r2SCAN+U run on NaNiRuO4 (space group Pm) finished: average volume per atom = 11.9 Å3/atom
r2SCAN+rVV10 run on rubidium cadmium tribromide (space group Pm-3m) finished: formation energy from the elements = -1.41 eV atom⁻¹; vs measured: RbCdBr3 (Pnma): formation enthalpy -727 kJ/mol (by solution calorimetry)
DD-r2SCANH with spin-orbit coupling run on ilmenite-type ZnGeO3 (space group R-3) finished: computed bandgap energy = 5.61 eV
r2SCAN+rVV10 run on BaRa2S2Te (space group P-3m1) finished: mass density = 5.69 g/cm³, E_hull (compound itself excluded from the hull) = 36 meV/atom, cohesion energy = 4.58 eV atom⁻¹
PBE run on BLaO5Zr (space group C2/c) finished: formation energy from the elements = -3.04 eV atom⁻¹
r²SCAN run on NaO6RbV2 (space group P-1) finished: net spin moment = 0.00 μB per atom
r2SCAN+U+rVV10 run on I8Tl6V (space group Fm-3m) finished: mass density = 5.84 g/cm³, E_hull (compound itself excluded from the hull) = 56 meV/atom
r²SCAN run on Zr6CoIn2 (space group P-62m) finished: formation energy from the elements = -0.30 eV atom⁻¹
r²SCAN run on calcium metagermanate (space group R-3) finished: average volume per atom = 11.6 Å3/atom; vs measured: CaGeO3 (Pnma): volume 10.32 Å³/atom (diffraction)
r2SCAN+U+rVV10 run on manganous iodide (space group Pna21) finished: formation energy from the elements = -0.79 eV atom⁻¹; vs measured: MnI2 (P-3m1): formation enthalpy -248 kJ/mol (298 K)
r2SCAN+U run on NaYVO4 (space group P-421m) finished: largest atomic magnetic moment = 0.70 Bohr magnetons, μ_0M_s = 0.00 T, energy of the lowest non-ferromagnetic order relative to the ferromagnetic state = -49 meV per magnetic atom
r2SCAN+U run on Co2F7 (space group C2/c) finished: computed smallest valence-to-conduction band separation at the same k-point = 1.19 eV
r²SCAN run on KGdCuO3 (space group C2/m) finished: mean binding energy of potassium in the compound = 2.69 eV atom⁻¹, relative volume increase over the lattice with all potassium extracted = 35.8 %, mean deinsertion voltage from the starting composition to the K-free host = 2.69 V, energy of the fully K-extracted structure relative to competing phases = 109 meV/atom, E_hull after complete K extraction = 109 meV/atom
r2SCAN+U run on NiO8Sr4Ta (space group Cmcm) finished: mass density = 6.18 g/cm³, E_hull (compound itself excluded from the hull) = -13 meV/atom
r2SCAN+rVV10 run on F5PbSc (space group P4/nmm) finished: mass density = 6.31 g/cm³, E_hull (compound itself excluded from the hull) = 44 meV/atom, cohesion energy = 5.21 eV atom⁻¹
PBE run on TmMg3 (space group Pm-3m) finished: formation energy from the elements = -0.03 eV atom⁻¹
r²SCAN run on silver tantalate (space group R-3c) finished: formation energy from the elements = -2.24 eV atom⁻¹
r²SCAN run on discandium trisulfide (space group Immm) finished: net spin moment = 0.00 μB per atom
HSE06 run on Cl3CsCu2 (space group Cmcm) finished: formation energy from the elements = -1.17 eV atom⁻¹
r2SCAN+rVV10 run on CdFO3P (space group R-3) finished: net spin moment = 0.00 μB per atom
r²SCAN run on RbYF4 (space group P21/c) finished: formation energy from the elements = -3.98 eV atom⁻¹
r²SCAN run on C5Ta2WZr2 (space group P63/mmc) finished: mass density = 11.31 g/cm³, E_hull (compound itself excluded from the hull) = 38 meV/atom, cohesion energy = 8.05 eV atom⁻¹, total DOS at the Fermi energy = 0.17 per eV per atom
r2SCAN+rVV10 run on Tl2PbCr2O8 (space group R-3m) finished: computed bandgap energy = 2.13 eV
HSE06 run on AsK2PtSb (space group P21) finished: computed smallest valence-to-conduction band separation at the same k-point = 1.19 eV
r2SCAN+rVV10 run on CuFeI4 (space group I-4) finished: computed smallest valence-to-conduction band separation at the same k-point = 0.82 eV
r²SCAN run on MgIn2Se4 (space group P21/m) finished: formation energy from the elements = -0.91 eV atom⁻¹
PBE run on CoIn5Tm (space group P4/mmm) finished: formation energy from the elements = -0.22 eV atom⁻¹
r²SCAN run on TlCdF3 (space group P4mm) finished: mass density = 7.22 g/cm³, E_hull (compound itself excluded from the hull) = 6 meV/atom, cohesion energy = 3.41 eV atom⁻¹; vs measured: TlCdF3 (perovskite (cubic), Pm-3m): density 7.309 g/cm³ (298 K, X-ray)
r²SCAN run on Cs2O6OsRb (space group Fmm2) finished: average volume per atom = 19.7 Å3/atom
r²SCAN run on AsRu4Ti3 (space group P4/mmm) finished: formation energy from the elements = -0.67 eV atom⁻¹
r²SCAN run on As4GaRbZn4 (space group I-4m2) finished: formation energy from the elements = -0.34 eV atom⁻¹
r²SCAN run on LuPt2In (space group Fm-3m) finished: Young's modulus E = 84 GPa